Crystal  Symmetry  Case  Theory  Remark  Result  expt.
ZnScAlO<sub>4</sub>  R3m  at 4 GPa  MACE-MPA-0 (machine-learned potential)  -  volume per atom 10.9 A^3/atom  -
LaYLu<sub>2</sub>O<sub>6</sub>  P4/mmm  at 1.5 GPa  BLYP  -  volume per atom 15.4 A^3/atom  -
Cr<sub>3</sub>Se<sub>4</sub>  -  isolated sheet  WC  -  density of electronic states g(E) within roughly 0.2 eV on either side of the Fermi level 0.474 states/eV per atom; spin polarisation in the vicinity of the Fermi level 90.50 %; maximum spin magnetic moment on a single atom 3.325 μ_B  -
TiBi<sub>2</sub>S<sub>6</sub>  Fdd2  +0.75% biaxial strain in the (001) plane  GGA-PBE  -  energy relative to the unstrained structure 0.169 meV atom⁻¹; half-trace of the in-plane stress tensor (compression negative) 0.100 GPa  -
Na<sub>2</sub>CrFeF<sub>6</sub>  C2/m  -  GGA-PBEsol  -  net magnetization 0.75 Bohr magnetons per atom  -
PtNiGeSi  Pm  at 5 GPa  GGA-PBEsol  -  distance from platinum to the furthest atom in its first coordination sphere 2.890 angstrom; relative volume variation -2.644 %  -
AlVO4  P-421m  at 12 GPa  MACE-MPA-0 (machine-learned potential)  -  volume per atom 9.2 A^3/atom  -
1T-platinum(IV) selenide  P-3m1  +2.4% biaxial strain in the (0001) plane  PBE+D3(BJ)  -  volume per atom 20.1 A^3/atom  unstrained PtSe2 (P-3m1): volume = 20.18 Å³/atom (diffraction)
Nb<sub>2</sub>Mo<sub>2</sub>O<sub>11</sub>  R-3m  on the lattice of V2Mo2O11  HSEsol  -  calculated minimum direct energy gap 3.524 eV  -
Na<sub>3</sub>Cl<sub>2</sub>Br  I4/mmm  +3% biaxial strain in the (110) plane, other dimensions held  PW91  without LO-TO splitting  highest-frequency Γ mode without LO–TO splitting 171 cm^-1  -
HfSiCSn  P3m1  -  LDA  -  density of electronic states g(E) within roughly 0.4 eV on either side of the Fermi level 0.450 states/eV per atom  -
ordered InTe<sub>0.5</sub>Se<sub>0.25</sub>S<sub>0.25</sub>  Fmm2  -  PET-OMAD-S (machine-learned potential)  -  E<sub>form</sub> -0.33 eV atom⁻¹  -
hexagonal lanthanum sesquioxide  -  -  HSE  -  calculated minimum direct energy gap 5.533 eV  La2O3 (C-form, Ia-3): optical gap = 5.6 eV (film, onset of strong absorption, UV absorption edge)
titanium monoaluminide  P4/nmm  +1% uniaxial strain along [110]  LDA  -  density of electronic states g(E) within roughly 0.2 eV on either side of the Fermi level 0.948 states/eV per atom  -
VNbO<sub>4</sub>  Cmmm  +1.5% biaxial strain in the (001) plane  PET-OMat-S (machine-learned potential)  -  energy relative to the unstrained structure 4.525 meV atom⁻¹; half-trace of the in-plane stress tensor (compression negative) 4.087 GPa  -
strontium titanium trioxide  P4mm  -  GW (G0W0 from PBE)  -  calculated electronic band gap 3.33 eV  SrTiO3 (perovskite): band gap = 3.2 eV (approximate value)
ordered CdSe<sub>0.375</sub>Te<sub>0.625</sub>  Pm  -3.6% uniaxial strain along [010]  HSE03  -  calculated minimum direct energy gap 0.784 eV  -
w-indium mononitride  -  +1.5% biaxial strain in the (0001) plane, other dimensions held  GGA-PBEsol  -  energy relative to the unstrained structure 6.209 meV atom⁻¹; half-trace of the in-plane stress tensor (compression negative) 4.540 GPa  -
HfSnSi<sub>2</sub>O<sub>8</sub>  I-4m2  +1.5% shear strain between [100] and [001]  GGA-PBE  -  lowest optical phonon frequency at Γ (imaginary shown as negative) 141.6 cm^-1; average ε<sub>∞</sub> 3.981; long-wavelength index of refraction (isotropic average) 1.995  -
CsLuTi<sub>2</sub>O<sub>6</sub>  Amm2  -  GGA-PBE  -  calculated electronic band gap 2.76 eV  -
RbYHf<sub>2</sub>O<sub>6</sub>  P4/mmm  on the lattice of KYHf2O6  GGA-PBE  -  mean nearest-neighbour distance 2.199 angstrom; average Rb-site bond length (12 nearest neighbors) 3.061 angstrom  -
Al<sub>3</sub>NO<sub>3</sub>  R-3m  +1% uniaxial strain along [0001]  GGA-PBEsol  -  volume per atom 9.2 A^3/atom  -
ordered Rb<sub>1.5</sub>K<sub>1.5</sub>AuO  P-4m2  -  GGA-PBE  -  lowest optical phonon frequency at Γ (imaginary shown as negative) 25.66 cm^-1  -
LiAuSb  P4<sub>2</sub>22  -  rev-vdW-DF2  -  density of electronic states g(E) within roughly 0.4 eV on either side of the Fermi level 0.418 states/eV per atom; energy relative to the F-43m ordering 82.95 meV atom⁻¹  -
GaAlNSb  R3m  -  LDA  -  E<sub>form</sub> -0.25 eV atom⁻¹  -
AgLiCl2  R-3m  -  PBE+D3  without LO-TO splitting  highest-frequency Γ mode without LO–TO splitting 316 cm^-1  -
Si<sub>5</sub>Ge<sub>7</sub>  P3  -  GFN1-xTB (tight binding)  -  lowest optical phonon frequency at Γ (imaginary shown as negative) 59.79 cm^-1  -
15R-zinc monosulfide  -  started as R3m (form 2)  Stillinger-Weber (force field)  -  volume per atom 19.7 A^3/atom  volume = 19.85 Å³/atom (15-layer polytype, diffraction)
RuCoSi<sub>2</sub>  P2<sub>1</sub>  +2.4% shear strain between [010] and [100]  GGA-PBE  -  calculated electronic band gap 0.00 eV  -
ordered SnS<sub>0.5</sub>Se<sub>0.25</sub>Te<sub>0.25</sub>  -  isolated sheet, on the lattice of Ge4S2SeTe  HSE  doubtful  conduction band minimum below the vacuum level 3.09 eV  -
Ca<sub>2</sub>ScVO<sub>6</sub>  I4/m  +2% biaxial strain in the (001) plane  GGA-PBE  -  volume per atom 12.0 A^3/atom  -
ordered Mg<sub>0.5</sub>Cd<sub>0.25</sub>Zn<sub>0.25</sub>O  P4/mmm  +2% uniaxial strain along [110]  GGA-PBE  -  energy relative to the unstrained structure 2.526 meV atom⁻¹; longitudinal stress in uniaxial tension (+) or compression (−) 3.759 GPa  -